Calculated properties

LaY4P5 (Immm, No. 71) by SevenNet-0 (machine-learned potential) → ΔHf -1.62 eV atom⁻¹
Ir4Rh2Co2Al7Ga (R-3m), far pair by HISS (remark: doubtful: it includes the strain energy of another functional's geometry) → pair binding energy (negative = bound) 0.006 eV
Zn4Cd2SnO8 (I4/mmm) by DFT-PBEsol → Γ-point frequency of the computational cell's topmost phonon branch 576.6 cm-1
Cu2CdGeSe4 (copper cadmium germanium selenide) (Pc, No. 7) by HISS (remark: doubtful) → calculated largest gap near EF 1.326 eV; vs lab value: Cu2CdGeSe4 (tetragonal stannite, I-42m): band gap 1.2 eV (single crystal, 300 K, optical absorption)
In3Ga3P2Sb4 (Cm, No. 8), Cd-on-In substitution (site 1 of 3), 1 in 9 by DFT-PBEsol → electronic density of states near the Fermi level (within about 0.4 eV) 0.157 states/eV per atom
Co4In4Sn2BiSb (Pm, No. 6) by DFT-r2SCAN → ΔHf 0.11 eV atom⁻¹
(010)-oriented LaYPt2 surface (Amm2, No. 38), 7.6 Å film by HISS → electronic density of states near the Fermi level (within about 0.2 eV) 0.579 states/eV per atom
Mg4Co (I4/m, No. 87), Cd-on-Mg substitution, 1 in 20 by SOGGA → substitutional energy -0.17 eV
La2PtPd3Al4 (P-4m2, No. 115), Si-on-Al substitution (site 2 of 3), 1 in 16 by DFT-r2SCAN → a 4.393 Å, unit-cell parameter c 10.15 Å, average bond length at the dopant site (4 nearest neighbors) 2.497 Å, ΔV/V (per-atom volumes) -0.453 %
MgZr6Bi2 (P-62m, No. 189) by MGGAC → calculated band gap 0.00 eV
PtPdAg14 (Amm2, No. 38), neutral Ag vacancy (site 5 of 7), 32-atom cell by DFT-HSE06 → electronic density of states near the Fermi level (within about 0.4 eV) 0.255 states/eV per atom
Fr2NaRhF6 (Fm-3m, No. 225), Ca-on-Na substitution, 1 in 4 by r2SCAN+rVV10 → net spin magnetisation per cell 1 μB, maximum local spin moment 0.267 μB
ordered Sn0.5Ge1.5SiN4 (R-3m, No. 166), neutral Sn vacancy, 56-atom cell by DFT-PBEsol (remark: doubtful: the moment doesn't fit the electron count, so bands are partly filled on this k-mesh) → calculated largest gap near EF 0.693 eV, calculated HOMO-LUMO energy gap ΔEHL 0.000 eV
SrCa3Pd4 (P4/mmm) by DFT-r2SCAN → a 5.032 Å, unit-cell parameter c 7.105 Å
Sc4NS (C2/m, No. 12), C-on-S substitution, 1 in 6 by HISS → electronic density of states near the Fermi level (within about 0.4 eV) 0.439 states/eV per atom
Pb3S2Se (P21/m, No. 11) by DFT-r2SCAN → a 6.058 Å, b lattice parameter 6.057 Å, unit-cell parameter c 9.538 Å, D_calc 7.653 g/cm3, ⟨dNN⟩ 2.973 Å, lattice angle β of the conventional cell 108.5 deg
Mg3Pd4Al2 (P-3m1, No. 164) by SevenNet-0 (machine-learned potential) → VRH shear modulus G 15.74 GPa, VRH Young's modulus 45.04 GPa, C11 146.6 GPa, C12 110.8 GPa, C13 74.46 GPa, C33 161.2 GPa
Pt3Cu2 (P4/m, No. 83) by MEAM (force field) → VRH shear modulus G 51.50 GPa, VRH Young's modulus 142.7 GPa, C11 284.9 GPa, C12 192.5 GPa, C13 182.3 GPa, C33 221.1 GPa
(100)-oriented RuCoNiAl surface (I-4m2, No. 119), 7.2 Å film by MACE-MPA-0 (machine-learned potential) → surface energy 2.30 J/m²
Cd2GeAs4 (Pnma, No. 62), Hg-on-Cd substitution, 1 in 8 by DFT-HSE06 → calculated largest gap near EF 0.574 eV, calculated HOMO-LUMO energy gap ΔEHL 0.574 eV
MgLa3Al2 (P4/mmm, No. 123) by rev-vdW-DF2 (remark: doubtful: it includes the strain energy of another functional's geometry) → ΔHf -0.29 eV atom⁻¹
Y6PdCu5 (Cmmm), (010) surface, 21.8 Å film by PET-OMAD-S (machine-learned potential) → surface energy 1.01 J/m²
(100)-oriented Ruddlesden–Popper NaLaTiO4 surface, 5.6 Å film by AM05 → calculated direct band gap 2.665 eV
Mo7RuN8 (P3m1, No. 156) by r2SCAN+D3(BJ)-ATM → electronic density of states near the Fermi level (within about 0.4 eV) 0.355 states/eV per atom